{"formula": "PdMgCuF6", "sg": "No. 102", "xc": "r2SCAN", "volume [Å³/atom]": 12}
{"formula": "TiGe2F8", "sg": "C2/m", "xc": "r2SCAN+U+rVV10", "volume [Å³/atom]": 14}
{"formula": "Ga2ZnTe4", "sg": "No. 111", "xc": "r2SCAN+rVV10", "volume [Å³/atom]": 30}
{"formula": "PtRu2Sc3", "sg": "No. 164", "xc": "r2SCAN", "volume [Å³/atom]": 17}
{"formula": "Bi4Au3MgBa2", "sg": "No. 115", "xc": "r2SCAN+rVV10", "volume [Å³/atom]": 29}
{"formula": "ZnCu3Y2Ge4", "sg": "No. 115", "xc": "r2SCAN", "volume [Å³/atom]": 17}
{"formula": "Sn6Ru4Ce", "sg": "No. 121", "xc": "r2SCAN", "volume [Å³/atom]": 21}
{"formula": "Cr2C", "sg": "No. 166", "xc": "r2SCAN", "volume [Å³/atom]": 11}
{"formula": "SnPu3Rb3Te8", "sg": "No. 166", "xc": "r2SCAN+rVV10", "volume [Å³/atom]": 40}
{"formula": "SrMgAg4", "sg": "F-43m", "xc": "r2SCAN", "volume [Å³/atom]": 22}
{"formula": "Zn5Rh2Ba", "sg": "No. 71", "xc": "r2SCAN", "volume [Å³/atom]": 20}
{"formula": "Al8Zr3Sc", "sg": "No. 160", "xc": "r2SCAN", "volume [Å³/atom]": 18}
{"formula": "GaAgCu14", "sg": "No. 38", "xc": "r2SCAN", "volume [Å³/atom]": 12}
{"formula": "Pd5Au2Zn", "sg": "I4/mmm", "xc": "r2SCAN", "volume [Å³/atom]": 15}
{"formula": "Ca4Zn2N", "sg": "I41/amd", "xc": "r2SCAN", "volume [Å³/atom]": 24}
{"formula": "Al2YB28", "sg": "No. 1", "xc": "r2SCAN", "volume [Å³/atom]": 8}
{"formula": "Pu3PbTl4O12", "sg": "No. 229", "xc": "r2SCAN+U", "volume [Å³/atom]": 17}
{"formula": "ScCs3F6", "sg": "No. 14", "xc": "r2SCAN", "volume [Å³/atom]": 22}
{"formula": "C14N4Cl4F6", "sg": "No. 2", "lab value": "volume 13.59 Å³/atom (100 K, diffraction)", "xc": "r2SCAN+rVV10", "volume [Å³/atom]": 13}
{"formula": "RuCu3Tl2F12", "sg": "No. 12", "xc": "r2SCAN", "volume [Å³/atom]": 16}
{"formula": "VNiSe4", "sg": "No. 8", "xc": "r2SCAN+rVV10", "volume [Å³/atom]": 20}
{"formula": "BaRu2AsP", "sg": "I4mm", "xc": "r2SCAN", "volume [Å³/atom]": 21}
{"formula": "ZnRhNiMn", "sg": "No. 216", "xc": "r2SCAN", "volume [Å³/atom]": 13}
{"formula": "Ba2O3H2", "sg": "No. 12", "xc": "r2SCAN", "volume [Å³/atom]": 15}
{"formula": "MgIn3", "sg": "I4/mmm", "xc": "r2SCAN", "volume [Å³/atom]": 24}
{"formula": "LaAcAs2", "sg": "R-3m", "xc": "r2SCAN+rVV10", "volume [Å³/atom]": 31}
{"formula": "Y5P4Se", "sg": "Immm", "xc": "r2SCAN", "volume [Å³/atom]": 23}
{"formula": "ordered BaIn0.25Ga0.75", "sg": "No. 25", "xc": "r2SCAN", "volume [Å³/atom]": 37}
{"formula": "C8H14CoO12", "sg": "No. 2", "lab value": "volume 9.14 Å³/atom (298 K, diffraction)", "xc": "r2SCAN+U+rVV10", "volume [Å³/atom]": 9}
{"formula": "La8As3Se4S", "sg": "No. 166", "xc": "r2SCAN+rVV10", "volume [Å³/atom]": 28}
{"formula": "La2CuAl", "sg": "P21/m", "xc": "r2SCAN", "volume [Å³/atom]": 27}
{"formula": "C30H28N2S16", "sg": "No. 2", "xc": "r2SCAN+rVV10", "volume [Å³/atom]": 12}